DFT results

We ran PET-OMat-S (machine-learned potential) on Ga3Pu in Pm-3m, #221 and found that its volume per atom is 19.6 Å^3/atom.

We ran rev-vdW-DF2 on Al2B5N4As3 in Imm2, #44 and found that its volume per atom is 11.9 Å^3/atom.

When Cu2Al9 in P21/c (+6.75% shear strain between [010] and [100]) is calculated with r2SCAN meta-GGA, the calculated bandgap is 0.00 eV.

When NiCo3W2Si6 in R3m, #160 is calculated with DFT (PBEsol), the E_f is -0.30 eV atom⁻¹.

In experiments on CoSi2 (Fm-3m), the volume is 12.87 Å³/atom (diffraction). We ran r2SCAN meta-GGA on cobalt disilicide in C2/m, #12 and found that its volume per atom is 12.4 Å^3/atom.

We ran r2SCAN meta-GGA on Sn6Si3C in I-4m2 (at 1 GPa) and found that its volumetric change is -1.554 %.

When HfSSe in P63mc, #186 (on the lattice of ReSSe) is calculated with rev-vdW-DF2, the mean nearest-neighbor separation is 2.525 Å and the mean Hf-site bond distance (CN = 6) is 2.563 Å.

When AlSrGeH in P3m1, #156 (+2% biaxial strain in the (10-10) plane) is calculated with MS2, the strain energy per atom is 4.671 meV per atom and the mean in-plane normal stress in the tension-positive convention is 2.015 GPa.

We ran M06-SX on AlRb3F6 in I4/m, #87 and found that its calculated bandgap is 8.87 eV.

We ran DFT-LDA on Ti2ZrCo3 in P4/mmm and found that its E_f is -0.44 eV atom⁻¹.

When AlCuAgSc in F-43m, #216 is calculated with MS1, the density of states within about 0.2 eV of the Fermi energy is 0.393 states/eV per atom and the avg. Fermi velocity vF is 6.103 10⁵ m/s.

We ran vdW-DF2 on Ti2Sn3Se7Te3 in P3m1, #156 and found that its density of states within about 0.4 eV of the Fermi energy is 0.416 states/eV per atom.

When PdCoAu6 in I4/mmm is calculated with DFT (PBEsol) (remark: doubtful), the density of states within about 0.2 eV of the Fermi energy is 0.812 states/eV per atom.

We ran LAK on CdPbSTe in R3m, #160 and found that its calculated bandgap is 0.57 eV.

When Ga5Ir2Ba in Immm, #71 is calculated with vdW-DF-cx, the volume per atom is 19.6 Å^3/atom.

We ran DFT (PBEsol) on LaY2Co4Ga2 in C2/m (+2.25% uniaxial strain along [001], other dimensions held) and found that its magnetic moment per atom is 0.08 μB/atom.